At the r2SCAN+U level, Ba2FeO6Y (Fm-3m, No. 225) (remark: without LO-TO splitting) shows a highest Γ-point phonon frequency of 695 cm-1. At the r²SCAN level, Bi3O5 (C2/m, No. 12) (remark: has imaginary modes; without LO-TO splitting) shows a highest Γ-point phonon frequency of 544 cm-1. At the r²SCAN level, BeHgSe2 (I-42d, No. 122) (remark: without LO-TO splitting) shows a highest Γ-point phonon frequency of 483 cm-1. According to r²SCAN, LiO2Sm (P2_1/c, No. 14) (remark: without LO-TO splitting) has a highest Γ-point phonon frequency of 603 cm-1. According to r2SCAN+U, F6NiRb2 (Fm-3m, No. 225) (remark: without LO-TO splitting) has a highest Γ-point phonon frequency of 646 cm-1. According to r2SCAN+U, O12SrV7 (C2/m, No. 12) (remark: has imaginary modes; without LO-TO splitting) has a highest Γ-point phonon frequency of 613 cm-1. At the r²SCAN level, Bi2BrO4Y (P4/mmm, No. 123) (remark: without LO-TO splitting) shows a highest Γ-point phonon frequency of 543 cm-1. At the r2SCAN+rVV10 level, BeCs2Te2 (Ibam, No. 72) (remark: without LO-TO splitting) shows a highest Γ-point phonon frequency of 430 cm-1. At the r2SCAN+rVV10 level, H4I2MgS2 (Cmm2, No. 35) (remark: without LO-TO splitting) shows a highest Γ-point phonon frequency of 2569 cm-1. According to r2SCAN+rVV10, Bi2Ca3Te6 (R-3m, No. 166) (remark: without LO-TO splitting) has a highest Γ-point phonon frequency of 228 cm-1. At the r2SCAN+rVV10 level, YInBr6 (C2) (remark: without LO-TO splitting) shows a highest Γ-point phonon frequency of 215 cm-1. At the r2SCAN+rVV10 level, Ba3Cu2Mg2Sb4 (P-3m1, No. 164) (remark: without LO-TO splitting) shows a highest Γ-point phonon frequency of 258 cm-1. At the r2SCAN+rVV10 level, AsRb3Se4 (Pnma, No. 62) (remark: without LO-TO splitting) shows a highest Γ-point phonon frequency of 301 cm-1. At the r²SCAN level, SrMg2WN4 (Pmn21) (remark: without LO-TO splitting) shows a highest Γ-point phonon frequency of 928 cm-1. According to r²SCAN, As6Ba2Cu7O24 (P-1, No. 2) (remark: without LO-TO splitting) has a highest Γ-point phonon frequency of 882 cm-1. According to r²SCAN, F6SrZn2 (P-31m, No. 162) (remark: without LO-TO splitting) has a highest Γ-point phonon frequency of 450 cm-1. At the r²SCAN level, Zr6CoAs2 (P-62m) (remark: without LO-TO splitting) shows a highest Γ-point phonon frequency of 229 cm-1. At the r2SCAN+U level, MgMo2O4 (Fd-3m, No. 227) (remark: without LO-TO splitting) shows a highest Γ-point phonon frequency of 617 cm-1. At the r²SCAN level, LaO(O2) (Cmcm) (remark: without LO-TO splitting) shows a highest Γ-point phonon frequency of 1228 cm-1. According to r2SCAN+rVV10, As3Ba3In (Pnma, No. 62) (remark: without LO-TO splitting) has a highest Γ-point phonon frequency of 204 cm-1. At the r²SCAN level, CaNiAl9 (P63/mmc) (remark: without LO-TO splitting) shows a highest Γ-point phonon frequency of 361 cm-1. At the r²SCAN level, ferroelectric LiNbO3 (R3c) (remark: without LO-TO splitting) shows a highest Γ-point phonon frequency of 889 cm-1. Experiment gives LiNbO3 (R-3) a highest zone-centre phonon of 738 cm⁻¹ (powder, Raman scattering). At the r²SCAN level, K3O4V (I-42m, No. 121) (remark: without LO-TO splitting) shows a highest Γ-point phonon frequency of 829 cm-1. At the r2SCAN+rVV10 level, AgAl3As2Te2 (P-4m2, No. 115) (remark: without LO-TO splitting) shows a highest Γ-point phonon frequency of 381 cm-1.